First-principles data

We ran WC on aluminium sulphide (0001) (#167) (10.9 Å film) and found that its theoretical E_gap is 1.33 eV. In the lab, bulk Al2S3 (wurtzite) shows a band gap of 4.1 eV (298 K). We ran LDA on Sc8AlInN10 (#83) and found that its theoretical E_gap is 0.54 eV. We ran HSE06@PBE on silver(I) chloride (10-10) (#186) (14.5 Å film) and found that its theoretical E_gap is 2.75 eV. When bulk AgCl (phase not stated) is measured, the band gap is 3.2 eV (50 K). We ran PBE on sodium thallide (1 1 0) (#221) (8.1 Å film) and found that its theoretical E_gap is 0.00 eV. When a (111)-oriented film of magnesium silicide (about 15 Å thick, with Ca for the outermost Mg) is calculated with PBE (remark: doubtful: the gap is so narrow that the bands may be crossed or inverted), the theoretical E_gap is 0.14 eV. We ran LDA on a free-standing 2D crystal of Sn2S3Se (#11) (2 layers) and found that its theoretical E_gap is 0.89 eV. When the (11-20) surface of Al2AsBi (R3m) (8.4 Å film) is calculated with r²SCAN, the theoretical E_gap is 0.94 eV. We ran rev-vdW-DF2 on a sheet of GeTiO3 (R-3) (1 layer) and found that its theoretical E_gap is 1.85 eV. We ran PBE+D4 on the (010) surface of InAl2AsSb2 (Cm) (6.6 Å film) and found that its theoretical E_gap is 0.24 eV. When hcp metallic rhodium (10-11) (4.2 Å film) is calculated with PBE, the theoretical E_gap is 0.00 eV. Measurements on bulk Rh (phase not stated) find a band gap of 0 eV (a metal, no gap). We ran PBE on α-trititanium pentoxide (0 0 1) (14.9 Å film) and found that its theoretical E_gap is 0.00 eV. Measurements on bulk Ti3O5 (C2/m) find a band gap of 0.14 eV. When zirconium oxide (1 0 0) (#29) (8.0 Å film) is calculated with PBE, the theoretical E_gap is 3.73 eV. As measured, ZrO2 (phase not stated) has a band gap of 5.8 eV (gate oxide). We ran PBEsol on CSi5 (#12) and found that its theoretical E_gap is 0.00 eV. We ran LDA on a sheet of BiSb3Se2Te4 (Cm) (1 layer) and found that its theoretical E_gap is 0.63 eV. When zircon-type scandium orthophosphate (#141) is calculated with HSE06, the theoretical E_gap is 6.79 eV. In the lab, it shows an optical gap of 7.5 eV (powder, exciton peak in VUV luminescence excitation spectrum). When the (0001) surface of hexagonal La2O3 (P-3m1) (12.1 Å film) is calculated with r²SCAN, the theoretical E_gap is 4.46 eV. In experiments on bulk La2O3 (P-3m1), the band gap is 5.4 eV.